the zircon-type LuVO4(1 1 0) surface (space group I41/amd) (9.9 Å slab) was studied in HSE06, where its EA equals 4.55 eV.

Within PET-MAD-S 1.6 (machine-learned potential), the cubic YSn3(1 1 1) surface (8.0 Å slab) is found to have a surface formation energy of 0.50 J/m².

Within HSEsol, Ga4 In3 Lu1 O12 (space group R3) (remark: doubtful: it includes the strain energy of another functional's geometry) is found to have a mixing energy relative to GaLuO3 and GaInO3 in the R3 structure of 1.050 meV/atom.

Within MACE-MPA-0 (machine-learned potential), the (11-20) surface of Si2CGe (space group R3m) (8.4 Å film) is found to have a surface formation energy of 0.68 J/m².

The (11-20) surface of Si3GeSn2 (space group P3m1) (4.1 Å film, hydrogen-capped) was studied in WC, where its EA equals 2.96 eV.

W substituting for Mo (site 3 of 3) in Mo1 N2 Ti1 (space group C2/m) (1 out of 8) was studied in PET-OMat-S (machine-learned potential), where its ΔE_sub equals 0.35 eV.

Within PBE, a (001) film of LaBi (about 10 Å thick) is found to have an a of 4.707 Å, an average nearest-neighbor distance of 3.277 Å and an out-of-plane distance between the outermost atoms of 6.755 Å.

Within SevenNet-0 (machine-learned potential), LiGaS2 (space group I-42d) is found to have a single-crystal elastic constant C44 of 29.96 GPa, a Poisson's ratio from the Hill-averaged bulk and shear moduli of 0.278, a longitudinal acoustic velocity (polycrystalline average) of 4.790 km s⁻¹, a polycrystalline transverse sound velocity of 2.656 km s⁻¹ and an elastic Debye temperature θD of 322.1 K.

Si3SnGe2 (space group Cm) was studied in r2SCAN, where its mh* (harmonic average over directions) equals 0.144 m₀.

Within PBE, a neutral vacancy on the Si sublattice in quartz (SiO2) (space group P3121) (27-atom supercell) is found to have a total spin magnetic moment of the cell of 4 μ_B and a highest spin moment of any atom of 0.744 μ_B.

Within optB88-vdW, In2 La1 O6 Sc1 (space group R3) is found to have a mixing energy relative to In3ScO6 and La3ScO6 in the R3 structure of -8.944 meV/atom.

The (010) surface of Ga4P2AsSb (space group Cm) (8.0 Å film) was studied in PBEsol, where its IP equals 5.02 eV.

PdPt3Hg2Te6 (space group P-3m1) was studied in PBEsol, where its density equals 10.68 g cm⁻³, its average nearest-neighbor distance equals 2.672 Å, its a equals 7.909 Å, its c-axis lattice parameter equals 5.337 Å, its Pt–neighbour distance averaged over the 6 closest atoms equals 2.699 Å and its Pd–neighbour distance averaged over the 6 closest atoms equals 2.724 Å.

Within PBEsol, the (110) surface of HfTaNbC3 (space group I4mm) (6.7 Å film) is found to have a work function φ of 3.41 eV.

Al8C3Si3 (space group Cm) was studied in PET-MAD-S 1.6 (machine-learned potential), where its enthalpy of formation equals 0.12 eV atom⁻¹.

Within PBE+D3(BJ), Bi substituting for Mg in ordered Mg0.5Zn0.5Cl2 (space group C2/m) (biaxial ε∥ = +1.6% in (100) (parent hex. {0001}), 1/6 substitution) is found to have a ΔE_sub of 4.89 eV.

Within PBE, Li1 Mg2 (space group P63/mmc) (remark: doubtful) is found to have a mean density of states in a window of roughly ±0.2 eV centred on EF of 0.383 states/eV per atom.

In the lab, GeSe (Pnma) shows an electron affinity of 4.27 eV (ionisation energy less the band gap). Within LDA, a 2D slab of alpha-GeSe (space group Pnma) (1L nanosheet) is found to have an EA of 3.65 eV.

Within MACE-MPA-0 (machine-learned potential), a neutral Li-on-P antisite in Li4BaP2 (space group I41/amd) (28-atom cell, from the pure elements) is found to have a ΔEf of 3.73 eV.

the Ru1 Se1 Te1(1 0 0) surface (space group Pmn21) (5.9 Å slab) was studied in PET-OMAD-S (machine-learned potential), where its surface formation energy equals 1.20 J/m².

A sheet of 1T-HfSe2 (space group P-3m1) (3 layers) was studied in MACE-MPA-0+D3(BJ) (machine-learned potential), where its cleavage energy equals 0.49 J/m².

Within r²SCAN0, a neutral Ge vacancy (site 2 of 2) in CsRbGe2Br6 (space group Pm) (30-atom cell) (remark: doubtful) is found to have a computed widest DOS gap near the Fermi level EF of 2.876 eV.

Within PBEsol, the ordered Ga0.5Al0.5P0.5Sb0.5(11-20) surface (space group R3m) (6.2 Å slab) is found to have a surface formation energy of 0.64 J/m².

Within LAK, Si3C (space group P-4m2) is found to have a mean density of states in a window of roughly ±0.4 eV centred on EF of 0.048 states/eV per atom.

the Hf2 Mg1 O5(0 0 1) surface (space group Cmcm) (10.4 Å slab) was studied in PBEsol, where its average nearest-neighbor distance equals 1.954 Å, its film thickness (nucleus to nucleus) equals 9.293 Å and its minimum distance between any two atoms equals 1.832 Å.

Within PBEsol, Se substituting for S in ordered PbTe0.5S0.5 (space group R-3m) (-1.5% biaxial strain in the (0001) plane (cubic {111}), 1 in 7 substituted) (remark: doubtful: it includes the strain energy of another functional's geometry) is found to have a ΔE_sub of 0.01 eV.

the C6 Si5 Sn1(10-10) surface (space group P31m) (14.3 Å slab) was studied in PBE, where its EA equals 4.11 eV.

Within MACE-MPA-0 (machine-learned potential), Y2CN3Br (space group Cmmm) is found to have a Hill shear modulus of 28.07 GPa and a VRH Young's modulus of 76.25 GPa.

A 2D slab of ordered Sn0.5Ge0.5S (space group Pmc21) (3 layers thick) was studied in rVV10 (remark: doubtful), where its IP equals 4.14 eV.

A neutral vacancy on the Ge sublattice in cubic GeTe (germanium-rich, 32 atoms/cell) was studied in PBEsol, where its ΔEf equals 0.59 eV.

Br3 Zr1 (space group P63/mcm) was studied in PBE+D3(BJ) (remark: doubtful), where its mean density of states in a window of roughly ±0.4 eV centred on EF equals 0.294 states/eV per atom.

the Mo1 W2(10-10) surface (space group P-3m1) (7.7 Å slab) was studied in PET-OMAD-S (machine-learned potential), where its surface formation energy equals 3.67 J/m².